Task: estimate the DFT-PBEsol result for monoclinic AgPd₇Al₈ (Cm, no. 8).
Answer: D(E) averaged from about 0.4 eV below to about 0.4 eV above E_F 0.376 states/eV per atom

Task: estimate the DFT-PBEsol result for trigonal SrTiV₂O₈ (P3̄m1, no. 164) (initial space group P3̄).
Answer: E_f -2.7 eV/atom

Q: What does DFT-HSE06 give for SrAgAs (Immm)?
A: The calculated smallest direct gap is 0.647 eV, the modulus of rigidity (Hill average) is 29.74 GPa, the Hill Young's modulus E_H is 74.26 GPa, the energy difference ΔE with respect to the P6̄m2 phase is 110.8 meV atom⁻¹, the ν_VRH is 0.249 and the polycrystalline longitudinal elastic wave velocity v_l is 3.890 km s⁻¹.

Q: What does DD-r²SCANH give for wurtzite GaP (+3.38% shear deformation between [11̄00] and [112̄0])?
A: The calculated electronic band gap is 1.9 eV.
In the lab, GaP (P63mc) shows a band gap of 2.19 eV (nanostructure, film, 10 K, photoluminescence excitation).

Task: estimate the DFT-HSE06 result for rhombohedral Cd₂Hg₂SeTe₃ (R3̄m, no. 166) (remark: doubtful: it includes the strain energy of another functional's geometry).
Answer: E_f -0.2 eV/atom

Task: estimate the DSH result for triclinic C₂H₅AsO₂ (P1, no. 1) (P = 4 GPa).
Answer: calculated electronic band gap 6.8 eV

Task: estimate the r²SCAN+rVV10 result for PtNi3 (I4/mmm).
Answer: calculated electronic band gap 0.0 eV

Q: What does DFT-HSE06 give for tetragonal Sr₂LiAuO₄ (P4/mmm, no. 123)?
A: The mean atomic volume is 14 Å^3/atom.

Task: estimate the WC result for monoclinic PtPdNi₂SiGe₃ (Pm, no. 6) (-2.4% uniaxial strain parallel to [001]).
Answer: D(E) averaged from about 0.2 eV below to about 0.2 eV above E_F 0.312 states/eV per atom

Q: What does DFT-HSE06 give for tetragonal Rb₂NaSbO₄ (I4̄, no. 82)?
A: The mean atomic volume is 20 Å^3/atom.

Task: estimate the DFT (LDA) result for triclinic C₄H₁₀N₄O₂ (P1̄, no. 2) (remark: doubtful).
Answer: effective mass of electrons 2.10 m_e

Task: estimate the WC result for hexagonal CuFeO₂ (P6₃/mmc, no. 194) (90° spiral magnetic order).
Answer: maximum atom-resolved spin moment 1.036 Bohr magnetons and total energy with respect to the ferromagnetically initialised state 4.298 meV per Fe atom
When CuFeO2 (delafosite, R-3m) is measured, the ordered moment is 4.4 μB (for Fe).

Task: estimate the DFT-r2SCAN result for tetragonal MnFe₄Pd₂Ni (P4/mmm, no. 123) (+1.2% uniaxial strain parallel to [100]).
Answer: cell length c 14.49 Å, density 8.731 g/cc, mean nearest-neighbour distance 2.603 Å, min. Ni–1NN distance 2.514 Å, maximum first-shell bond length around nickel 2.702 Å and avg. transverse strain ε_T -0.330 %

Task: estimate the TASK result for triclinic HfPtS₄ (P1, no. 1) (P = 6 GPa).
Answer: hole effective mass m_h* harmonically averaged over directions 0.640 m_e

Task: estimate the HSE12 result for tetragonal Ta₆VCrMn₈ (I4/mmm, no. 139).
Answer: mean atomic volume 13 Å^3/atom

Task: estimate the M06-SX result for rhombohedral Y₃BiO₆ (R3̄, no. 148).
Answer: calculated electronic band gap 4.1 eV

Task: estimate the DFT (LDA) result for cubic Pb₂ScBiO₆ (Fm3̄m, no. 225).
Answer: effective mass of electrons 0.37 m_e

Task: estimate the rev-vdW-DF2 result for CuBr2 (C2/m).
Answer: mean atomic volume 25 Å^3/atom
Measurements on it find a volume of 25.58 Å³/atom (293 K, diffraction).

Q: What does HSE06+D3 give for GeCl3F3Si (C2/m) (at 4 GPa)?
A: The effective mass of electrons is 0.72 m_e.

Task: estimate the DFT-PBEsol result for rhombohedral Zr₄TaC₃N₂ (R3̄m, no. 166).
Answer: E_f -1.3 eV/atom

Task: estimate the DFT-r2SCAN result for monoclinic ordered Mg₀.₂₅Hg₀.₇₅Se (Pc, no. 7) (-1% uniaxial strain parallel to [001]).
Answer: energy difference ΔE with respect to the unstrained lattice 0.377 meV atom⁻¹ and σ_uniaxial (tensile > 0) -0.406 GPa

Task: estimate the DFT-r2SCAN result for tetragonal ScTi₂BiO₆ (I4mm, no. 107).
Answer: lattice parameter a 3.863 Å, cell length c 19.82 Å, density 5.003 g/cc and mean nearest-neighbour distance 1.959 Å

Task: estimate the PET-OMat-S (machine-learned potential) result for hexagonal La₃CuZrS₇ (P6₃, no. 173).
Answer: K_0 52 GPa

Q: What does PET-MAD-S 1.6 (machine-learned potential) give for orthorhombic NbV₂Sb (Ama2, no. 40)?
A: The modulus of rigidity (Hill average) is 82.03 GPa, the Hill Young's modulus E_H is 209.1 GPa, the ν_VRH is 0.274, the polycrystalline longitudinal elastic wave velocity v_l is 5.685 km s⁻¹, the polycrystalline transverse sound velocity is 3.170 km s⁻¹ and the θ_D^el is 416.2 K.